Calculated properties

C3IN [P21/m], at 1.5 GPa / r2SCAN+D3(BJ) / volume 18.7 Å³ per atom
ZrTiGe [P-62m] / DFT (PBEsol) / volume 17.6 Å³ per atom
SnAg₄Pd [C2/m] / AM05 / volume 17.3 Å³ per atom
In₂Cu₄TiSc [P4/mmm] / SCAN / volume 15.2 Å³ per atom
GaK₄Br₅ [I4] / PET-OMat-S (machine-learned potential) / volume 36.8 Å³ per atom
W₄Nb [I4/mmm] / DFT (PBEsol) / volume 16.0 Å³ per atom
Ni2AuCu [C2/m] / DFT (PBEsol) / volume 12.3 Å³ per atom
Fe₂Y₂CSi₂ [C2/m], under 1.5 GPa pressure / r2SCAN meta-GGA / volume 15.1 Å³ per atom
cubic perovskite NbBaO₃, under 5 GPa pressure / rMS-RPBEl / volume 13.6 Å³ per atom [experimental value: NbBaO3 (Pm-3m) at ambient pressure: volume = 13.18 Å³/atom (diffraction)]
Na2AcYS4 [P2/m], at 1.5 GPa / HSE06 hybrid DFT / volume 24.3 Å³ per atom
HfO₂ [Pca2₁], [001] axis strained uniaxially by -4.5% / DFT (PBEsol) / volume 10.6 Å³ per atom [experimental value: unstrained HfO2 (P21/c): volume = 11.53 Å³/atom (diffraction)]
RbK₅OTe₂ [I4mm] / DFT (PBEsol) / volume 33.5 Å³ per atom